Ba4PtTi2O10 (Cmce): calculated and measured properties

Volume: calculated: PET-MAD-S 1.6 (machine-learned potential) 14.98 Å³/atom; r2SCAN 14.98 Å³/atom; PBEsol 14.61 Å³/atom | experiment: 14.81 Å³/atom (diffraction)